tetragonal SnMnLi2Se4 (space group I-4), +3% isotropic strain within the (001) plane by DFT (r2SCAN) => cell volume per atom 26.0 Å³ per atom
rhombohedral Zn2HgCdSe4 (space group R3m) by SOGGA => cell volume per atom 25.1 Å³ per atom
orthorhombic ordered Hf0.5Ti0.5Se2 (space group Pmn21) by DFT (PBEsol) => cell volume per atom 23.7 Å³ per atom
rhombohedral ordered Sn0.4Si0.4Ge0.2 (space group R3m), uniaxial strain ε = -0.8% along [0001] by DFT (PBEsol) => cell volume per atom 25.9 Å³ per atom
tetragonal PtCuB2 (space group I-4m2), pressurized to 4.5 GPa by hybrid DFT (HSE06) => cell volume per atom 12.3 Å³ per atom
monoclinic CsO2F2 (space group C2/m) by hybrid DFT (HSE06) (remark: doubtful: it relaxed to a cell whose proportions differ from the given one's by over 8%) => cell volume per atom 24.6 Å³ per atom
rhombohedral Y3LaSr3O9 (space group R3) by DFT (PBEsol) => cell volume per atom 16.4 Å³ per atom
Ta2AuZn (space group Cmm2) by DFT (r2SCAN) => cell volume per atom 16.8 Å³ per atom
tetragonal RhSrGe3 (space group I4mm), pressurized to 5 GPa by DFT (PBEsol) => cell volume per atom 18.8 Å³ per atom
hexagonal AlCa3AsO3 (space group P63/mmc) by MACE-MPA-0 (machine-learned potential) => cell volume per atom 19.8 Å³ per atom
w-boron nitride (space group P63mc), uniaxial strain ε = -1.5% along [11-20] by DFT (r2SCAN) => cell volume per atom 5.8 Å³ per atom [observed: unstrained BN (F-43m): volume 5.91 Å³/atom (diffraction)]
tetragonal HfY2LaO (space group P4/mmm) by SevenNet-0 (machine-learned potential) (remark: doubtful: it relaxed to a cell whose proportions differ from the given one's by over 8%) => cell volume per atom 25.1 Å³ per atom
orthorhombic CaSr2BaO4 (space group Cmmm), -1.6% isotropic strain within the (001) plane by DFT (PBEsol) => cell volume per atom 16.5 Å³ per atom
α-cristobalite germanium(IV) oxide by r²SCAN-L => cell volume per atom 14.3 Å³ per atom [observed: GeO2 (P42/mnm): volume 9.23 Å³/atom (diffraction)]
monoclinic Zn2MgCl6 (space group C2/m) by rVV10 => cell volume per atom 21.9 Å³ per atom
hexagonal Ni2La2SiAs (space group P-6m2) by hybrid DFT (HSE06) => cell volume per atom 20.5 Å³ per atom